DFT results

At the GFN1-xTB (tight binding) level, h-BN in P6₃/mmc, hexagonal shows a volume of 9 A^3/atom. Measurements on it find a volume of 9.04 Å³/atom (diffraction). According to SCAN, Pb2SeTe in Pmm2 has a volume of 32 A^3/atom. According to mBEEF, Bi₂OSe₂ in Cmc2₁, orthorhombic has a volume of 26 A^3/atom. At the PET-OMat-S (machine-learned potential) level, Mg₃BN₃ in P4/mmm, tetragonal (-2.4% uniaxial strain along [110]) shows a volume of 11 A^3/atom. Experimentally, unstrained Mg3BN3 (P63/mmc) has a volume of 12.46 Å³/atom (diffraction). At the GAM level, Ta₃In in P4/mmm, tetragonal shows a volume of 19 A^3/atom. According to r2SCAN meta-GGA, Cd₃S₂Se in Immm, orthorhombic (at 1.5 GPa) has a volume of 21 A^3/atom. At the r2SCAN meta-GGA level, Cs4Pt2S2TeSe in Cm shows a volume of 32 A^3/atom. According to PET-OMat-S (machine-learned potential), Ti₄IrZn₃ in P4/mmm, tetragonal has a volume of 15 A^3/atom. According to r²SCAN+D3(BJ), LiVF6 in C2/m (+1.2% uniaxial strain along [001]) has a volume of 12 A^3/atom. At the PET-OMAD-S (machine-learned potential) level, MgLuYAl in F4̄3m, cubic shows a volume of 23 A^3/atom. At the PET-OMAD-S (machine-learned potential) level, AgCuSb in F4̄3m, cubic (-3% biaxial strain in the (001) plane) shows a volume of 19 A^3/atom. At the DFT (PBEsol) level, NiB in P6₃/mmc, hexagonal shows a volume of 8 A^3/atom. Measurements on NiB (Cmcm) find a volume of 8.02 Å³/atom (diffraction). According to DFT-LDA, MgZn₂S₃ in P3m1, trigonal (at 2 GPa) has a volume of 20 A^3/atom. According to r2SCAN meta-GGA, TiOsIn₂ in F4̄3m, cubic has a volume of 18 A^3/atom. At the HSE06 hybrid DFT level, Sr₄Au₄As₃P in Imm2, orthorhombic (-0.5% biaxial strain in the (001) plane) shows a volume of 26 A^3/atom. According to r2SCAN meta-GGA, Ag₂Cu₃Ge in R3̄m, rhombohedral has a volume of 14 A^3/atom.